First-principles data

As measured, FeAs2 (Pnnm) has a Debye temperature of 510 K (single crystal, calorimetric, specific heat). According to r2SCAN, from the elastic constants, loellingite iron diarsenide has a polycrystalline longitudinal sound velocity of 6.49 km s⁻¹, a polycrystalline shear wave velocity v_s of 4.09 km s⁻¹ and a Debye temperature θ_D calculated from elastic constants of 539 K.